First-principles data

1. α-GeTe (space group #160), [11-20] axis strained by +1.5%, remaining dimensions unchanged: GGA-PBEsol strain energy 1.787 meV atom⁻¹, uniaxial stress σ (positive in tension) 1.519 GPa
2. orthorhombic ZnSiN2 (space group #33): GGA-PBE average volume per atom 10.6 Å³/atom
3. InAlO3 (space group #161): GW (G0W0 from PBE) calculated lowest direct bandgap 4.105 eV
4. Ba3Si6N2O12 (space group #147), +2% axial strain in the [1-100] direction: GGA-PBEsol average volume per atom 13.8 Å³/atom
5. AlB3P4 (space group #215), [111] axis strained by +4.5%, remaining dimensions unchanged: GFN1-xTB (tight binding) (remark: doubtful: the gap is so narrow that the bands may be inverted) hole effective mass (harmonic mean over directions) 0.132 mₑ
6. β-cristobalite SiO2 (space group #122), 5 GPa: GGA-PBE static relative permittivity 4.2; vs expt.: SiO2 (amorphous, silica glass) at ambient pressure: static permittivity = 3.8 (298 K)
7. WTa5N6 (space group #12): r²SCAN DOS within ~0.4 eV of EF 0.287 states/eV per atom
8. NaSi2N3 (space group #36): GLLB-SC calculated energy gap 6.95 eV
9. PtAs2O6 (space group #162): GGA-PBEsol calculated energy gap 0.00 eV
10. PHF2 (space group P212121), -2.25% biaxial strain in the (001) plane, other dimensions held: PET-OMat-S+D3(BJ) (machine-learned potential) strain energy 1.293 meV atom⁻¹, average in-plane normal stress (+ tensile, − compressive) -0.756 GPa
11. Pb2BiNbO6 (space group #87): r²SCAN electron band mass 0.41 mₑ
12. Cd6S5Se (space group #156): PET-MAD-S 1.6 (machine-learned potential) average volume per atom 25.9 Å³/atom
13. 6H-ZnS, -1.5% axial strain in the [0001] direction: Stillinger-Weber (force field) average volume per atom 19.7 Å³/atom; vs expt.: unstrained ZnS (4-layer polytype, P63mc): volume = 19.81 Å³/atom (diffraction)
14. TaNb3S8 (space group P2/m): SevenNet-l3i5 (machine-learned potential) (remark: without LO-TO splitting) ω_max(Γ) 416 1/cm
15. Bi2FeAlO6 (space group R3): DFT-LDA (remark: not the ground state; doubtful) hole effective mass (harmonic mean over directions) 4.946 mₑ
16. CrB-type CaSi: GGA-PBEsol DOS within ~0.2 eV of EF 0.464 states/eV per atom, Fermi velocity averaged over the Fermi surface 3.730 10⁵ m/s
17. Hg2SeTe (space group P3m1): SevenNet-l3i5 (machine-learned potential) c44 9.02 GPa, ν_VRH 0.373, longitudinal sound speed in the polycrystalline material 2.607 km/s, shear sound speed (polycrystalline) 1.174 km/s, θD from elastic constants 121.6 K
18. WVGeSi3 (space group #8): r²SCAN average volume per atom 13.5 Å³/atom
19. ZnMnTe2 (space group #12): MACE-MPA-0 (machine-learned potential) K0 50 GPa
20. AgCuTa2O6 (space group #155): GGA-PBEsol hole effective mass (harmonic mean over directions) 3.036 mₑ
21. PbZn3S4 (space group #160): MACE-MPA-0 (machine-learned potential) softest optical mode frequency at q = 0 (negative if unstable) 13.74 1/cm
22. In2PAs (space group Cm): GGA-PBEsol average volume per atom 26.8 Å³/atom
23. Cd5ZnS5Se (space group #156): Stillinger-Weber (force field) Hill shear modulus 38.97 GPa, Hill-averaged Young's modulus 97.65 GPa, c11 121.0 GPa, c12 39.96 GPa, c13 36.39 GPa, c33 125.4 GPa
24. Ga4Se3S, two-dimensional (2D) nanosheet, -1% in-plane biaxial strain: SCAN valence band maximum below the vacuum level 6.26 eV